First-principles data

* Ti3Sb in Pm-3m: r²SCAN volume per atom 17.8 Å³/atom; vs experiment: Ti3Sb (Pm-3n): volume = 17.76 Å³/atom (diffraction)
* Pd3Sr2 in C2/c, Ca on the Sr site, 1 in 12: PBEsol DOS within ~0.4 eV of E_F 0.325 states/eV per atom